Simulation summary

* Sn3Ge5 (P-43m): PET-OMat-S (machine-learned potential) volume 28 Å³/atom
* triclinic C28H24N2O4S4 (P-1, #2), at 0.5 GPa: r2SCAN+D3(BJ) volume 10 Å³/atom; vs expt.: C28H24N2O4S4 (P-1) at ambient pressure: volume = 10.78 Å³/atom (296 K, diffraction)
* Ti3Fe2Pd (P4/mmm), +2% biaxial strain in the (001) plane: r2SCAN meta-GGA volume 14 Å³/atom
* tetragonal Cu6NiPt (P4/nmm, #129): DFT (PBEsol) volume 12 Å³/atom
* orthorhombic S3Se4Zn7 (Imm2, #44), -1% biaxial strain in the (001) plane: DFT (PBEsol) volume 21 Å³/atom
* rhombohedral CdPb3SnTe5 (R3m, #160): r2SCAN meta-GGA volume 33 Å³/atom
* BaNbN2O8 (P-3m1): r2SCAN meta-GGA volume 13 Å³/atom
* cubic Mo3Rh (Pm-3n, #223): MACE-MPA-0 (machine-learned potential) volume 15 Å³/atom
* monoclinic ReS2Te2W (Cm, #8), at 4 GPa: r2SCAN+D3(BJ)-ATM volume 20 Å³/atom
* trigonal BaCuIO6 (P-31c, #163): r2SCAN meta-GGA volume 15 Å³/atom
* monoclinic GeHfSiW (P21/m, #11): PET-OMat-S (machine-learned potential) (remark: doubtful: it relaxed to a cell whose proportions differ from the given one's by over 8%) volume 16 Å³/atom
* orthorhombic C4H9NO3 (P212121, #19): MACE-MPA-0+D3(BJ) (machine-learned potential) volume 8 Å³/atom; vs expt.: volume = 8.27 Å³/atom (100 K, diffraction)
* hexagonal InPt2 (P63/mmc, #194): MACE-MPA-0 (machine-learned potential) volume 17 Å³/atom
* cubic KRbTeZn (F-43m, #216): DFT (PBEsol) volume 36 Å³/atom
* monoclinic Bi4Se3 (C2/m, #12): r2SCAN meta-GGA volume 33 Å³/atom; vs expt.: Bi4Se3 (R-3m): volume = 30.08 Å³/atom (diffraction)
* orthorhombic STe2Zn3 (Imm2, #44): PET-OMat-S (machine-learned potential) volume 26 Å³/atom
* monoclinic Ge4NiPd5 (Pm, #6), +1.5% uniaxial strain along [100]: HSE12s volume 15 Å³/atom
* monoclinic Mo2S8TaW (Cm, #8), -2.4% biaxial strain in the (100) plane: rev-vdW-DF2 volume 17 Å³/atom
* triclinic C10H12As2O4 (P-1, #2): rVV10 volume 11 Å³/atom
* orthorhombic MoTaW5 (Fmm2, #42), -3% biaxial strain in the (001) plane: MACE-MPA-0 (machine-learned potential) volume 16 Å³/atom
* trigonal Al2C2TaZr3 (P-3m1, #164): SevenNet-l3i5 (machine-learned potential) volume 17 Å³/atom
* triclinic C3H3N7S3 (P-1, #2), at 3 GPa: HSE06+D3 volume 12 Å³/atom
* Cd2HgSSe2 (P-3m1): r2SCAN+rVV10 volume 22 Å³/atom
* tetragonal Mg3Pd12W (P4/mmm, #123), at 6 GPa: EAM (force field) volume 15 Å³/atom
* rhombohedral Ge12SiSn3 (R3m, #160): r2SCAN meta-GGA volume 25 Å³/atom
* monoclinic C3Cr2Y2 (C2/m, #12), -1% biaxial strain in the (001) plane: MS-B86bl volume 13 Å³/atom
* trigonal Ga3InSe8Tl4 (P3m1, #156), -0.5% biaxial strain in the (0001) plane: optPBE-vdW volume 30 Å³/atom
* triclinic C14H14N4Se6 (P-1, #2): HSE06+D3(BJ) volume 11 Å³/atom
* Li2PtH6 (Fm-3m): DFT-LDA volume 8 Å³/atom
* trigonal S2Se5TeTi4 (P3m1, #156): DFT-LDA volume 20 Å³/atom
* tetragonal FeMnTa4V2 (P4/mmm, #123): SevenNet-0 (machine-learned potential) volume 15 Å³/atom
* hexagonal LaPPd (P63/mmc, #194): vdW-DF3-opt2 volume 21 Å³/atom